Simulation summary

orthorhombic La$_{2}$FeNiGa$_{4}$ (space group Amm2), ε$_{biax}$ = +3.6% in the (001) plane; PET-OMat-S (machine-learned potential); mean atomic volume 21.3 A^3/atom
tetragonal MnFePdNi$_{5}$ (space group P4/mmm), ε$_{biax}$ = -1.6% in the (100) plane; MACE-MPA-0 (machine-learned potential); mean atomic volume 11.8 A^3/atom
tetragonal SrCaCr$_{2}$Bi$_{4}$ (space group P4mm); SevenNet-0 (machine-learned potential) (remark: not the ground state); mean atomic volume 29.2 A^3/atom
In2Ga3As5 (space group R3m); DFT-PBEsol; mean atomic volume 24.9 A^3/atom
Co2Ag2AlAs (space group P3m1), +1.5% uniaxial strain along [0001]; DFT-PBE; mean atomic volume 15.5 A^3/atom
tetragonal ordered HgS$_{0.5}$Te$_{0.5}$ (space group P$\bar{4}$m2), +1% uniaxial deformation along [001]; Stillinger-Weber (force field); mean atomic volume 29.1 A^3/atom
tetragonal TmV$_{4}$Co$_{4}$Ni$_{4}$ (space group I4/mmm); DFT-PBE; mean atomic volume 12.7 A^3/atom
hexagonal ordered InSe$_{0.5}$S$_{0.5}$ (space group P$\bar{6}$m2); PET-MAD-S 1.6+D3(BJ) (machine-learned potential); mean atomic volume 27.9 A^3/atom
RuWTi2O8 (space group Cm); PET-MAD-S 1.6 (machine-learned potential); mean atomic volume 12.1 A^3/atom
trigonal Al$_{4}$Te$_{2}$SeS (space group P3m1), ε$_{biax}$ = -1.5% in the (0001) plane; CHGNet 0.3.0+D3(BJ) (machine-learned potential); mean atomic volume 24.8 A^3/atom
rhombohedral Sb; SevenNet-l3i5 (machine-learned potential); mean atomic volume 32.1 A^3/atom; vs observed: volume = 29.96 Å³/atom (4 K, diffraction)
MgCd2BeTe4 (space group Cm); MACE-MPA-0+D3(BJ) (machine-learned potential); mean atomic volume 31.0 A^3/atom
ZnO (space group F-43m); PET-MAD-S 1.6+D3(BJ) (machine-learned potential); mean atomic volume 11.7 A^3/atom; vs observed: ZnO (P63mc): volume = 11.90 Å³/atom (293 K, diffraction)
anatase TiO$_{2}$ (space group I4$_{1}$/amd); CHGNet 0.3.0 (machine-learned potential); mean atomic volume 11.7 A^3/atom; vs observed: volume = 11.36 Å³/atom (diffraction)
hexagonal ZrCu (space group P$\bar{6}$m2); DFT-PBE; mean atomic volume 18.2 A^3/atom
trigonal TiPdTe$_{4}$ (space group P$\bar{3}$m1); rev-vdW-DF2; mean atomic volume 26.2 A^3/atom